DFT results

## KMgAgSe2 (space group P2/c)
r2SCAN results
calculated energy band gap: 2.25 eV

## SnBiAs3S7 (space group Cm)
PET-MAD-S 1.6 (machine-learned potential) results
highest Gamma-point phonon wavenumber of the calculated cell: 365.3 cm^-1

## Ti2Co3Cu3 (space group Fmmm)
EAM (force field) results
remark: doubtful: it relaxed to a cell whose proportions differ from the given one's by over 8%
compression modulus: 120 GPa

## Ca4GeTe4Se (space group I4)
PET-OMAD-S (machine-learned potential) results
C44: 15.44 GPa
highest Gamma-point phonon wavenumber of the calculated cell: 186.3 cm^-1
mixing energy relative to Ca4GeSe5 and Ca4GeTe5 in the I4 structure: 11.22 meV per atom
Poisson's ratio (Hill): 0.244
polycrystalline longitudinal elastic wave velocity v_l: 3.955 km s⁻¹
transverse wave speed c_T in a polycrystalline solid: 2.302 km s⁻¹

## CaIn2Ge2 (space group P-3m1), lanthanum substituting for calcium, 1 out of 6
TM results
remark: doubtful: it includes the strain energy of another functional's geometry
substitution energy E_sub: -0.58 eV

## ordered In0.2Al0.8P (100) surface (space group I-4), film thickness 4.4 Å
rMS-RPBEl results
ionization potential: 5.65 eV

## ZrCuGeAs (space group P4/nmm), nickel substituting for copper, 1 out of 8
r2SCAN+rVV10 results
substitution energy E_sub: -0.41 eV

## CaCuSn (space group Pnma), In substituting for Sn, 1 in 8
MACE-MPA-0 (machine-learned potential) results
substitution energy E_sub: 0.52 eV

## Ti3VTe8 (space group R-3m)
r2SCAN results
net spin moment: 0.14 μ_B/atom

## Ni3Ga2Al (space group P-3m1), silicon substituting for gallium, 1 out of 12
r2SCAN results
density of states within about 0.4 eV of the Fermi energy: 0.403 states/eV per atom

## Co2Pd (10-10) surface (space group P-62m), film thickness 11.7 Å
PBEsol results
work function: 4.63 eV

## SrPd2Al (space group P63/mmc)
PET-OMAD-S (machine-learned potential) results
cell volume per atom: 21.3 Å3/atom

## MnHgC4N4S4 (space group P1), neutral nitrogen vacancy, relative to the pure elements, supercell of 28 atoms
PBEsol results
remark: doubtful: it relaxed to a cell whose proportions differ from the given one's by over 8%
E_f: 1.94 eV

## Ba3RuFe2O9 (space group P-3m1)
HSEsol results
calculated energy band gap: 0.00 eV

## Cs2SnCl4Br2 (space group I4/mmm), tellurium substituting for chlorine, 1 out of 16
HSE06 results
substitution energy E_sub: 2.70 eV

## SrMg6Ge2 (space group P4/mmm), arsenic substituting for germanium, 1 out of 8
MS-B86bl results
remark: doubtful: it includes the strain energy of another functional's geometry
substitution energy E_sub: -0.66 eV

## MgP4 (space group P-1), As substituting for P (4-fold site), 1 in 24
DSH results
calculated largest E_g near the Fermi energy: 1.205 eV
calculated occupied-unoccupied gap: 1.205 eV

## BaTiN2 (space group P4/nmm), vanadium substituting for titanium, 1 out of 8
PBEsol results
remark: doubtful: the moment doesn't fit the electron count, so bands are partly filled on this k-mesh
net spin magnetic moment per cell: 0.778 Bohr magnetons
maximum local spin moment: 0.361 Bohr magnetons

## Sc4Ga3Si (space group Pmm2), Sb substituting for Si, 1 in 4
PET-OMat-S (machine-learned potential) results
substitution energy E_sub: 0.06 eV

## Ba4SbBr5 (space group C2/m)
r2SCAN results
cell volume per atom: 40.8 Å3/atom

## BaFe2P2O8 (space group R-3), antimony substituting for phosphorus, 1 out of 8
r2SCAN results
unit-cell parameter a: 4.876 Å
c-axis lattice parameter: 23.84 Å
average distance from the dopant site to its 4 nearest neighbors: 1.882 Å
volumetric strain based on volume per atom: 2.505 %

## calcium selenate (space group I41/a), neutral oxygen vacancy, relative to the pure elements, supercell of 24 atoms
MS2 results
remark: doubtful: it includes the strain energy of another functional's geometry
E_f: 1.24 eV

## RhNbO4 (space group P2/c)
HISS results
calculated energy band gap: 2.90 eV

## Y2AuZn (space group Fm-3m), neutral Au-on-Zn antisite, 32-atom cell, from the pure elements
r2SCAN results
E_f: -1.12 eV

## cubic perovskite potassium trifluorocuprate(II), lithium substituting for copper, 1 out of 7
r2SCAN results
density of states within about 0.4 eV of the Fermi energy: 0.317 states/eV per atom

## ZrPd2In, (110) film, about 7 Å thick, with Pb for the outermost In
PBEsol results
remark: doubtful
density of states within about 0.2 eV of the Fermi energy: 0.602 states/eV per atom

## layered LiRhO2 (11-20) surface, film thickness 9.1 Å
r2SCAN results
electron affinity: 4.28 eV

## TiHf2NbC4 (space group P2/m), neutral C vacancy (next to 3 Hf, 2 Nb and 1 Ti), 32-atom cell
HSE06 results
density of states within about 0.4 eV of the Fermi energy: 0.178 states/eV per atom

## Sr2TiNbB8 (space group Immm)
PBEsol results
cell volume per atom: 10.8 Å3/atom

## chalcopyrite zinc silicon diphosphide
PBEsol results
compression modulus: 93 GPa
expt.: bulk modulus 97.5 GPa (powder)

## Hf2NbGa (space group P4/mmm), (110) surface, 12.1 Å film
optB88-vdW results
density of states within about 0.2 eV of the Fermi energy: 1.168 states/eV per atom

## ScCo4Zn (space group F-43m), neutral Co-on-Sc antisite, 24-atom cell, from the pure elements
r2SCAN+rVV10 results
remark: doubtful: it includes the strain energy of another functional's geometry
E_f: 2.13 eV